First-principles data

According to r2SCAN+rVV10, nisbite (nickel diantimonide) has a DOS within ~0.2 eV of EF of 0.382 states/eV per atom.

According to DFT (PBEsol), S on the N site (SN) in rhombohedral Zr2CN [R-3m] (site fraction 1/7) has an a-axis lattice constant of 3.295 Å, a c-axis length of 16.18 Å, a doped-site bond distance d_avg, averaged over the 6 nearest neighbours of 2.474 Å and a ΔV_atom/V_atom of 3.114 %.

At the DFT (r2SCAN) level, the (10-10) surface of trigonal ZnNiTe2 [P-3m1] (t_film = 11.0 Å) shows a DOS within ~0.2 eV of EF of 0.595 states/eV per atom.

According to MACE-MPA-0 (machine-learned potential), GaNbSi2 [P21] (remark: without LO-TO splitting) has a maximum zone-center phonon frequency (no LO-TO splitting) of 307 cm⁻¹.

According to SevenNet-0 (machine-learned potential), orthorhombic Rh2CdGe3 [Fmm2] has a G_VRH of 22.50 GPa, a modulus of elasticity (Hill average) of 63.89 GPa and a highest Γ-point phonon frequency of the simulation cell of 241.0 cm⁻¹.

According to GFN1-xTB (tight binding), V substituting for Ti (next to 3 S and 3 Se) in Ti3SeS2 [P-6m2] (16.7% V) has a DOS within ~0.4 eV of EF of 2.709 states/eV per atom.

Experimentally, PdSe2 (puckered pentagonal layered, Pbca) has a work function of 4.88 eV (film, 20 layers, Kelvin probe force microscopy). According to DFT (LDA), the (010) surface of cubic palladium diselenide (t_film = 12.5 Å) has a work function of 5.22 eV.

At the DFT (PBE) level, the (010) surface of Ga2AlPAs2 [Imm2] (6.0 Å film) shows a calculated Eg (direct) of 0.789 eV.